NiScMg, film, in (001) orientation,, ~8 Å thick, indexed on the ordered crystal's axes, outermost Mg replaced by Zn
functional: MS-PBEl
DOS within ~0.2 eV of E_F: 0.831 states/eV per atom

AlCuPt₂ in P4/mmm, No. 123, point defect Si_Al, sublattice concentration 1/8
functional: HSE06 hybrid DFT
DOS within ~0.4 eV of E_F: 0.174 states/eV per atom

YIrBi in P-62m
functional: MS0
DOS within ~0.2 eV of E_F: 0.511 states/eV per atom

TaSiC₂ in P4̄m2, No. 115, point defect C_Si⁰, 32 atoms per supercell
functional: r²SCAN+SOC
DOS within ~0.4 eV of E_F: 0.255 states/eV per atom

Nb8W in I4/mmm
functional: PET-OMAD-S (machine-learned potential)
remark: without LO-TO splitting
highest phonon wavenumber at q = 0 (without LO–TO splitting): 189 cm⁻¹

GaZnZr₄ in P4/mcc, No. 124, point defect Zr_Zn⁰, 24 atoms per supercell
functional: r²SCAN+D3(BJ)-ATM
remark: doubtful: the average over energy may be far from the value at the Fermi level itself, and can even change the other way
DOS within ~0.4 eV of E_F: 0.970 states/eV per atom

Co2Al in Cmmm, (100) surface, 8.0 Å film
functional: r2SCAN meta-GGA
calculated electronic band gap: 0.00 eV

Ag₃Ni₄Co₅ in Cm, No. 8
functional: DFT (PBEsol)
E_form: 0.23 eV per atom

Sc3AsS2 in P-3m1, (10-10) surface, 12.9 Å film
functional: DFT-LDA
DOS within ~0.2 eV of E_F: 0.520 states/eV per atom

Sc2Ru3Al in Cmmm, (100) surface, 10.8 Å film
functional: MS-B86bl
remark: doubtful: it includes the strain energy of another functional's geometry
specific surface energy: 2.10 J/m²

Be₄Si₃CN₈ in C2, No. 5
functional: DFT (PBEsol)
directional harmonic mean hole mass ⟨1/m_h*⟩⁻¹: 0.710 m_e
energy of mixing ΔE_mix (reference states: BeCN₂ and BeSiN₂, both in space group I4̄2d): 64.46 meV/atom

GaNiFeNb in I4̄m2, No. 119, (100)-oriented surface, 7.7 Å thick
functional: HSE06 hybrid DFT
remark: doubtful: it includes the strain energy of another functional's geometry
specific surface energy: 2.71 J/m²

ScLaC in Pmmn, No. 59, (010)-oriented surface, 13.7 Å thick
functional: HSE06 hybrid DFT
remark: doubtful: it includes the strain energy of another functional's geometry
specific surface energy: 0.90 J/m²

barium trisulfide in Aea2, No. 41
functional: r2SCAN meta-GGA
mean atomic volume: 28.5 Å3/atom
measured: BaS3 (P21212): volume 24.16 Å³/atom (diffraction)

NiRuTa₂Si₂ in R3m, No. 160, (112̄0)-oriented surface, 8.1 Å thick
functional: HISS
remark: doubtful: it includes the strain energy of another functional's geometry
specific surface energy: 2.83 J/m²

Cd3Y4Ag in P4/mmm
functional: DFT (PBEsol)
mean atomic volume: 24.5 Å3/atom

NiCoRu in C2/m, No. 12, (100)-oriented surface, 5.2 Å thick
functional: DFT (PBEsol)
DOS within ~0.2 eV of E_F: 1.599 states/eV per atom
DOS spin polarization near E_F: 8.18 %
maximum local spin moment: 1.128 Bohr magnetons

Mo₂V₅ in C2/m, No. 12, (100)-oriented surface, 9.0 Å thick
functional: DFT (PBEsol)
DOS within ~0.2 eV of E_F: 1.069 states/eV per atom

Ag13In2 in P-1, (110) surface, 7.8 Å film
functional: HSE06 hybrid DFT
remark: doubtful: it includes the strain energy of another functional's geometry
specific surface energy: 0.93 J/m²

Ga8PAs7 in R3, Ge substituting for As (site 1 of 3), 1 in 14
functional: DFT (PBEsol)
calculated energy of the lowest unoccupied state relative to the highest occupied state: 0.000 eV

In₈Te₂Se₃S₃ in Cm, No. 8, free-standing 2D crystal, 2L
functional: r²SCAN+D3(BJ)-ATM
calculated electronic band gap: 1.33 eV

MgAs2 in I4122
functional: HSEsol
calculated maximum gap around the Fermi energy: 1.412 eV
calculated energy of the lowest unoccupied state relative to the highest occupied state: 1.412 eV

VSCl in C2/m, sheet, 2 layers
functional: HSE12s
remark: doubtful: this k-mesh is coarse for a metal
E_vac − E_CBM: 4.55 eV

Al₂Ga₂Mn₃ in C2/m, No. 12
functional: SevenNet-l3i5 (machine-learned potential)
mean atomic volume: 13.5 Å3/atom